First-principles data

crystal  space group  case  experiment  theory  remark  volume [Å³ per atom]
hexagonal Zr3PdNiCuAl3  P-6, No. 174  biaxial ε∥ = +0.75%, (11-20) plane  -  DFT-r2SCAN  -  17
monoclinic Sr3V2O8  C2, No. 5  -  Sr3V2O8 (R-3m): volume 14.10 Å³/atom (diffraction)  PET-OMAD-S (machine-learned potential)  doubtful  14